Simulation summary

Crystal; Symmetry; Case; observed; Method; Remark; Result
Ge2BiInS5; No. 156; -; -; r2SCAN+rVV10; -; average volume per atom 22.6 Å³ per atom
PtNiCu2Al4; No. 47; -; -; DFT (PBE); -; "DOS within ~0.2 eV of EF 0.239 states/eV per atom; Hill-averaged shear modulus GH 64.17 GPa; polycrystalline Young's modulus (Hill) 169.0 GPa"
Nb3Ta3PtAl; No. 146; +0.75% (0001) biaxial strain; -; LAK; -; computed VBM–CBM gap 0.00 eV
Hf3AuZn2; No. 164; -; -; DFT (PBEsol); -; average volume per atom 18.1 Å³ per atom
Fe5Pt3Ni2; No. 123; -4.5% (100) biaxial strain; -; revPBE; -; net magnetic moment μ 1.62 Bohr magnetons per atom
NbV2MoS6; No. 146; +1% (0001) biaxial strain; -; BLYP; doubtful: it relaxed to a cell whose proportions differ from the given one's by over 8%; average volume per atom 18.8 Å³ per atom
tin monoxide; No. 31; +0.5% (010) biaxial strain; unstrained SnO (P4/nmm): band gap = 0.7 eV; HSE06@PBE; -; computed VBM–CBM gap 2.01 eV
Mo4S7Se; No. 6; uniaxial strain ∥ [010]: +0.75%; -; GLLB-SC; -; computed VBM–CBM gap 1.17 eV